r2SCAN+D3(BJ) gives MoNbTaZrS8 (Pmm2, #25) (remark: doubtful) a density of states within about 0.4 eV of the Fermi level of 0.364 states/eV per atom.

TPSS gives ReCoS4 (Cmmm, #65) (remark: doubtful: it includes the strain energy of another functional's geometry) a formation energy of -0.13 eV per atom.

HSE12s gives Sn2AuPd9 (P-3m1, #164) a calculated band gap of 0.00 eV.

HSE06@PBE gives Cs2HI (P4/mbm) a calculated band gap of 3.83 eV.

PBEsol gives wurtz-stannite ZnCu2GeSe4 ((100) plane strained biaxially by +0.8%) a volume of 21.6 Å³ per atom. Experimentally, unstrained ZnCu2GeSe4 (I-42m) has a volume of 21.73 Å³/atom (diffraction).

SevenNet-0 (machine-learned potential) predicts that Zn3CdS3Se (R3m, #160) has a formation energy of -0.47 eV per atom.

HSE06 gives IrCs2Cl2Br4 (I4/mmm, #139) (remark: doubtful: it includes the strain energy of another functional's geometry) a formation energy of -1.22 eV per atom.

PBEsol predicts that Ca2CdO3 (P-3m1) (on the lattice of Ca2MgO3) has an elastic Debye temperature of 553.7 K.

r2SCAN+D3(BJ)+SOC gives C2H3AuClN (P21/m, #11) (1 GPa) a volume of 12.8 Å³ per atom.

r2SCAN+SOC predicts that Ru3In2B2 (Cmmm) has a formation energy of -0.08 eV per atom.

r²SCAN predicts that HfSi2O6 (C222, #21) (5 GPa) (remark: doubtful) has a hole mass (harmonic mean over directions) of 1.779 m_e.

BEEF-vdW predicts that GaAgSc (P-62m, #189) has a density of states within about 0.2 eV of the Fermi level of 0.607 states/eV per atom.

PET-OMat-S (machine-learned potential) gives FeCoPI (Pmm2) (remark: doubtful: it includes the strain energy of another functional's geometry) a formation energy of -0.04 eV per atom.

r²SCAN predicts that GaCdAg2La4 (R-3m, #166) has a density of states within about 0.2 eV of the Fermi level of 1.112 states/eV per atom.

r²SCAN gives Sn3Si2 (R-3m, #166) (1 GPa) a lattice constant a of 4.303 Å, a lattice constant c of 52.83 Å, a density of 4.850 g/cm³, a mean distance to the nearest neighbour of 2.546 Å, a shortest distance from Si to its first shell of neighbours of 2.340 Å and a longest distance from Si to its first shell of neighbours of 2.620 Å.

vdW-DF3-opt1 predicts that PbCuAgY (F-43m, #216) has an elastic constant C44 of 35.49 GPa and a Poisson's ratio (Hill average) of 0.396.

PBEsol+SOC gives Fe2PtNiN (P4/mmm) (at 10 GPa) a magnetic moment of 1.20 μB per atom.

rev-vdW-DF2 gives SnO (Pnma) (on the lattice of PbO) a shear modulus (Hill average) of 12.20 GPa, a Young's modulus (Hill average) of 29.69 GPa and a Poisson's ratio (Hill average) of 0.217.

SevenNet-0 (machine-learned potential) predicts that Pb4Sn5Si (Cm, #8) has a shear modulus (Hill average) of 5.61 GPa, a Young's modulus (Hill average) of 15.93 GPa, a Poisson's ratio (Hill average) of 0.420, a longitudinal speed of sound in a polycrystal of 2.529 km/s, a transverse speed of sound in a polycrystal of 0.937 km/s and an elastic Debye temperature of 94.43 K.

PBEsol gives Fe3Ir3Co8 (Cmmm) (+3% uniaxial strain along [010]) a magnetic moment of 1.49 μB per atom.

PET-OMat-S (machine-learned potential) predicts that GaNiIrMg (F-43m, #216) has a volume of 13.8 Å³ per atom.

EAM (force field) predicts that PdNiCo3Fe5 (Cm, #8) (uniaxially strained by -0.75% along [010]) has an energy relative to the unstrained cell of 0.306 meV/atom and a uniaxial stress, positive in tension of -1.127 GPa.

r²SCAN gives AlGa2N2P (Imm2, #44) a formation energy of -0.60 eV per atom.

PBEsol predicts that Cu2SiTe3 (Cm) (Cm order) has a volume of 25.6 Å³ per atom.